First-principles data

formula & symmetry & case & functional & remark & result & experimental value \\
\hline
Au$_2$GeS$_3$ & No. 9 & - & optB88-vdW & - & cell volume per atom 22.8 Å3/atom & - \\
Ba2TiTaO6 & P4/mmm & +1% biaxial strain in the (001) plane & RPBE & - & computed energy gap 0.00 eV & - \\
GeScSbTe$_4$ & - & two-dimensional crystal & DFT-LDA & doubtful & ionisation energy 5.98 eV & - \\
Ga3AlAs4 & Amm2 & -4.5% uniaxial strain along [001] & GFN1-xTB (tight binding) & - & cell volume per atom 23.1 Å3/atom & - \\
ordered W$_{0.5}$Mo$_{0.5}$N & No. 12 & - & MACE-MPA-0 (machine-learned potential) & without LO-TO splitting & highest-frequency Γ mode without LO–TO splitting 626 cm⁻¹ & - \\
WMo4As4P & Cm & +0.8% biaxial strain in the (001) plane & PET-MAD-S 1.6 (machine-learned potential) & - & strain energy 2.435 meV per atom; mean in-plane stress σ$_∥$ (positive = tensile) 3.082 GPa & - \\
α-gallium nitride & - & under biaxial strain of +1.6% in the (11-20) plane & PBE0@PBE & - & computed E$_g$ (direct) 3.541 eV & unstrained GaN (hexagonal, P63mc): band gap 3.4 eV \\
ordered Sc$_{1.5}$Ga$_{0.5}$YN$_3$ & No. 146 & - & DFT (PBE) & - & θ$_D$ from the mean sound velocity 458.6 K & - \\
MoW$_2$NbSe$_8$ & No. 25 & - & MS2 & doubtful: it includes the strain energy of another functional's geometry & ΔE$_f$ -0.67 eV/atom & - \\
Ba2InNbO6 & P4/mmm & - & DFT (r2SCAN) & - & ΔE$_f$ -2.84 eV/atom & - \\
ordered In$_{0.75}$Ga$_{0.25}$Te$_{0.5}$Se$_{0.5}$ & No. 156 & uniaxially strained by -0.5% along [1-100] & PBE+D3(BJ) & doubtful: the gap is so narrow that the bands may be inverted & hole eff. mass (directional harmonic avg.) 0.073 m0 & - \\
ordered Zr$_{0.25}$Hf$_{0.75}$O$_2$ & No. 10 & - & DFT (PBEsol) & - & ΔE$_f$ -3.60 eV/atom & - \\
orthorhombic silver sulfate & - & - & DFT (r2SCAN) & without LO-TO splitting & highest-frequency Γ mode without LO–TO splitting 1082 cm⁻¹ & - \\
CoFe$_7$ & No. 10 & uniaxially strained by -3% along [010] & DFT (PBEsol) & - & cell volume per atom 10.8 Å3/atom & - \\
baddeleyite-type NbNO & No. 14 & - & DFT (PBE) & - & cell volume per atom 10.8 Å3/atom & volume 10.65 Å³/atom (diffraction) \\
HgSr$_3$ & No. 225 & - & PET-OMAD-S (machine-learned potential) & without LO-TO splitting & highest-frequency Γ mode without LO–TO splitting 117 cm⁻¹ & - \\
Nb$_2$TaC$_3$ & No. 12 & C2/m-ordered, unlike-pair fraction 44% & DFT (PBEsol) & - & DOS within ~0.4 eV of E$_F$ 0.435 states/eV per atom & - \\
La2FeAlO6 & P4/mmm & at 20 GPa & DFT (PBE) & - & relative change in volume ΔV/V$_0$ -8.398 % & - \\
ordered GaSe$_{0.5}$S$_{0.5}$ & No. 186 & under biaxial strain of -1.5% in the (0001) plane & BLYP+D3(BJ) & - & hole eff. mass (directional harmonic avg.) 0.267 m0; strain energy 3.659 meV per atom; mean in-plane stress σ$_∥$ (positive = tensile) -1.856 GPa & - \\
yttrium niobate & No. 115 & - & DFT (PBEsol) & - & ΔE$_f$ -3.03 eV/atom & - \\
Pb$_5$Ge$_2$Si$_5$ & No. 156 & in the Sn$_5$Ge$_2$Si$_5$ lattice & DFT (PBE) & - & computed energy gap 0.00 eV & - \\
In$_6$SbBi$_5$ & No. 25 & under biaxial strain of -1% in the (001) plane & DFT (PBE) & - & strain energy 0.914 meV per atom; mean in-plane stress σ$_∥$ (positive = tensile) -0.562 GPa & - \\
NiCo$_2$RuSi$_8$ & No. 160 & - & SevenNet-0 (machine-learned potential) & - & K$_0$ 155 GPa & - \\
half-Heusler BiPdNd & - & - & SevenNet-l3i5 (machine-learned potential) & not the ground state & ΔE$_f$ -0.95 eV/atom & - \\